Simulation summary

Hf2ZrS6 (R-3, rhombohedral), +2% biaxial strain in the (0001) plane
functional: SevenNet-0+D3(BJ) (machine-learned potential)
average volume per atom: 22.1 Å³/atom

NiPdGeSi (Pm), -1% biaxial strain in the (100) plane
functional: PBEsol
average volume per atom: 13.8 Å³/atom

Ge5Si (Imm2, orthorhombic)
functional: PET-OMat-S (machine-learned potential)
average volume per atom: 23.2 Å³/atom

FeIrMn2 (Fm-3m, cubic)
functional: PBE
average volume per atom: 12.7 Å³/atom

α-Cr
functional: r²SCAN
remark: doubtful
average volume per atom: 11.2 Å³/atom
measured: volume = 11.99 Å³/atom (diffraction)

ordered Sn0.5Ge1.5SiN4 (Pm, monoclinic)
functional: PBE
average volume per atom: 12.6 Å³/atom

ordered W0.5Mo0.5STe (P-6m2, hexagonal)
functional: PBE+D3(BJ)
average volume per atom: 20.4 Å³/atom

PdAs2 (C2/c, monoclinic)
functional: LDA
average volume per atom: 18.9 Å³/atom
measured: PdAs2 (Pa-3): volume = 17.81 Å³/atom (diffraction)

Pb3Zr2TiO9 (Amm2, orthorhombic), -3% biaxial strain in the (100) plane
functional: MACE-MPA-0 (machine-learned potential)
average volume per atom: 14.0 Å³/atom

SnAu (P63/mmc, hexagonal)
functional: r2SCAN+SOC
average volume per atom: 27.1 Å³/atom

BaPtGe (P213, cubic)
functional: PET-OMAD-S (machine-learned potential)
average volume per atom: 25.5 Å³/atom
measured: volume = 25.59 Å³/atom (diffraction)

Ti2NF2Cl (Pmmm)
functional: PBEsol
average volume per atom: 13.2 Å³/atom

In7P5As2 (Imm2), Imm2 order with 48% unlike pairs
functional: GFN1-xTB (tight binding)
average volume per atom: 27.0 Å³/atom

Co3PdFe3 (R3, rhombohedral)
functional: PET-OMat-S (machine-learned potential)
average volume per atom: 12.0 Å³/atom

CdHgSe2 (P-4m2)
functional: SevenNet-l3i5+D3(BJ) (machine-learned potential)
average volume per atom: 29.2 Å³/atom

zinc-blende InN
functional: PET-OMat-S+D3(BJ) (machine-learned potential)
average volume per atom: 15.8 Å³/atom
measured: InN (P63mc): volume = 15.39 Å³/atom (diffraction)

ordered Mg0.25Hg0.75S0.5Se0.5 (Cm, monoclinic)
functional: PBEsol
average volume per atom: 26.5 Å³/atom

ordered Ba0.5Sr0.5TiO3 (I4mm, tetragonal)
functional: PBE
average volume per atom: 12.9 Å³/atom

RuRhCo2 (Cmmm)
functional: PBEsol
average volume per atom: 11.8 Å³/atom

Mo2Ti2CN3 (P3m1)
functional: PBE
average volume per atom: 10.1 Å³/atom

HfSi5N8 (I-4, tetragonal)
functional: MACE-MPA-0 (machine-learned potential)
average volume per atom: 10.7 Å³/atom

ZrWO5 (I4mm, tetragonal)
functional: PBE
average volume per atom: 19.9 Å³/atom

MoSTe (F-43m, cubic)
functional: PBE
average volume per atom: 22.9 Å³/atom

WNb4C5 (R-3m, rhombohedral)
functional: MACE-MPA-0 (machine-learned potential)
average volume per atom: 11.2 Å³/atom

AlSbSeTe2 (R3m, rhombohedral)
functional: LDA
average volume per atom: 26.7 Å³/atom

CsCl-type HfCo
functional: MS2
remark: not the ground state
average volume per atom: 15.6 Å³/atom
measured: volume = 15.84 Å³/atom (diffraction)

CsKAgSbCl6 (P42/mmc, tetragonal)
functional: PBEsol
average volume per atom: 29.2 Å³/atom

FePdB2 (Amm2, orthorhombic)
functional: PBE
average volume per atom: 9.4 Å³/atom

MoRe3 (Pmm2, orthorhombic)
functional: PBEsol
average volume per atom: 14.8 Å³/atom

K4Li2AsP (Amm2), -3% biaxial strain in the (001) plane
functional: PET-OMAD-S+D3(BJ) (machine-learned potential)
average volume per atom: 25.4 Å³/atom

Mo3ReS4Se4 (P3m1, trigonal), +1% biaxial strain in the (0001) plane
functional: PBE+D3(BJ)
average volume per atom: 18.5 Å³/atom

Zn6S3SeTe2 (P3m1, trigonal)
functional: PET-OMAD-S (machine-learned potential)
average volume per atom: 22.6 Å³/atom